We ran r2SCAN meta-GGA on a B1 RbBr(110) slab (d_slab = 9.9 Å) and found that its valence band maximum below the vacuum level is 5.72 eV.

We ran PBEsol+D3(BJ) on the (110) surface of rock-salt BaS (Fm-3m) (11.4 Å film) and found that its electron affinity is 2.21 eV. Experimentally, BaS (cubic, Fm-3m) has an electron affinity of 0.84 eV (800 K).

We ran r2SCAN meta-GGA on CdZnGeO₄ (Pmma, No. 51) and found that its enthalpy of formation is -1.55 eV/atom.

When Sn₃S₄Se₂ (C2/m, No. 12) is calculated with PBE0@PBE, the theoretical band gap E_g is 2.16 eV.

When Vac_O[0] (site 7 of 8) in ordered Mg₀.₁₂₅Zn₀.₈₇₅O (P3m1, No. 156) (48-site supercell, all Δμ = 0 relative to the elemental phases) is calculated with r2SCAN meta-GGA (remark: doubtful: it includes the strain energy of another functional's geometry), the ΔE_f is 4.11 eV.

We ran DFT (PBEsol) on C_N (next to 3 Al and 1 In) in ordered In₀.₅Al₀.₅N (P3m1, No. 156) (site fraction 1/18) and found that its lattice parameter along the a axis is 3.309 angstrom, its unit-cell parameter c is 5.473 angstrom, its mean dopant–neighbour distance over the 4 closest atoms is 2.043 angstrom and its ΔV_atom/V_atom is 0.557 %.

When P_Se (site 3 of 3) in ordered HfSe₀.₇₅Te₁.₂₅ (P3m1, No. 156) (P doping level: 16.7%) is calculated with SCAN, the N(E) within ~0.4 eV of E_F is 0.254 states/eV per atom.

When a neutral Te vacancy in a sheet of MoSTe (36-atom cell, from the pure elements) is calculated with DFT (PBE) (remark: doubtful), the ΔE_f is 1.61 eV.

We ran DFT (PBE) on froodite (Bi₂Pd) (remark: doubtful) and found that its N(E) within ~0.2 eV of E_F is 0.368 states/eV per atom.

When Se_P in Al₂NP (P3m1, No. 156) (Se doping level: 25%) is calculated with DFT (PBE), the theoretical HOMO-LUMO gap is 0.000 eV.

When Mg7ZnO8 (Cmmm) is calculated with r2SCAN meta-GGA, the lattice parameter along the a axis is 5.949 angstrom, the unit cell dimension b is 11.90 angstrom and the unit-cell parameter c is 4.205 angstrom.

When Vac_C[0] (next to 3 Ge and 1 Si) in ordered Ge₀.₅Si₀.₅C (R3m, No. 160) (28-site supercell, all Δμ = 0 relative to the elemental phases) is calculated with SevenNet-l3i5 (machine-learned potential), the ΔE_f is 1.21 eV.

When a GaInAsSb(112̄0) slab (R3m, No. 160) (d_slab = 8.6 Å) is calculated with DFT (PBE), the theoretical smallest direct gap is 0.894 eV.

We ran DFT-LDA on the (001) surface of rock-salt MnO (Fm-3m) (6.7 Å film) (remark: not the ground state) and found that its vacuum work function is 2.83 eV.

We ran r2SCAN meta-GGA on Alᵢ[0] in InAl₃C₃ (P6̄m2, No. 187) (28-site supercell) and found that its max. displacement of host atoms is 0.241 angstrom.

We ran DFT (PBEsol) on a face-centered cubic Ru(111) slab (d_slab = 6.6 Å) (remark: doubtful: it includes the strain energy of another functional's geometry) and found that its E_surf is 2.69 J/m^2.

When a TiS₂(110) slab (I4̄2d, No. 122) (d_slab = 7.6 Å) is calculated with DFT (PBE), the valence band maximum below the vacuum level is 6.60 eV.

We ran r2SCAN+rVV10 on a 2D sheet of SnO (Pmn2₁, No. 31) (2L) and found that its cleavage energy is 0.37 J/m^2.

We ran SCAN on the (001) surface of rock-salt CdS (Fm-3m) (16.2 Å film) and found that its valence band maximum below the vacuum level is 5.25 eV. In experiments on CdS (P63mc), the ionisation energy is 7.21 eV.

We ran DFT (PBE) on N_Se (site 1 of 2) in Pt₂SSe₂Te (Pm, No. 6) (site fraction 1/8) (remark: doubtful: it includes the strain energy of another functional's geometry) and found that its substitution energy E_sub is 2.91 eV.

We ran DFT (PBE) on a (001) film of ZrPt (about 8 Å thick, with Al for the outermost Pt) and found that its N(E) within ~0.2 eV of E_F is 0.911 states/eV per atom.

When a 2D sheet of InSe (R3m, No. 160) (1-layer) is calculated with PBE+D3, the electron affinity is 4.31 eV. In experiments on InSe (layered, R3m), the electron affinity is 4.45 eV (few layers).

When a TlIn(110) slab (Imma, No. 74) (d_slab = 11.3 Å) is calculated with PW91 (remark: doubtful: it includes the strain energy of another functional's geometry), the E_surf is 0.28 J/m^2.

When Li9Al4 (P-1) is calculated with DFT (PBEsol), the lattice parameter along the a axis is 4.444 angstrom, the unit cell dimension b is 5.334 angstrom and the unit-cell parameter c is 9.542 angstrom.

When Cu_Pd (next to 4 Co, 4 Pd and 4 Pt) in MnCoPd₃Pt₃ (P4̄m2, No. 115) (Cu doping level: 16.7%) is calculated with DFT (PBE), the N(E) within ~0.4 eV of E_F is 1.059 states/eV per atom, the spin polarization near E_F is -29.12 %, the net magnetic moment of the simulation cell (spin only) is 14.4 μB and the maximum local spin moment is 3.639 μB.

When Sn_Si[0] (site 1 of 9) in ordered Sn₀.₁Si₀.₉ (Cm, No. 8) (30-site supercell) is calculated with r2SCAN meta-GGA, the average outward displacement of the defect's nearest neighbors is 0.172 angstrom and the max. displacement of host atoms is 0.214 angstrom.

We ran DFT (PBEsol) on Ge substituting for Al (next to 1 As and 3 Sb) in Al3Sb2As (P3m1) (1 in 12) and found that its substitution energy E_sub is 1.05 eV.

We ran DFT (PBE) on TaWCN (Pmm2, No. 25) and found that its N(E) within ~0.4 eV of E_F is 0.115 states/eV per atom.

When a 2D sheet of 3R-MoS₂ (1-layer) is calculated with rev-vdW-DF2, the theoretical band gap E_g is 1.75 eV.

When an ordered Sn₀.₂₅Ge₀.₇₅Te(010) slab (Cm, No. 8) (d_slab = 6.3 Å) is calculated with DFT (PBEsol), the theoretical smallest direct gap is 0.546 eV.

We ran DFT (PBEsol) on TiO₂ (Pnma, No. 62) and found that its lattice parameter along the a axis is 5.907 angstrom, its unit cell dimension b is 3.718 angstrom and its unit-cell parameter c is 9.009 angstrom.

When a 2D sheet of CaPb₃I₈ (P3̄m1, No. 164) (2L) is calculated with DFT-LDA, the theoretical band gap E_g is 2.57 eV.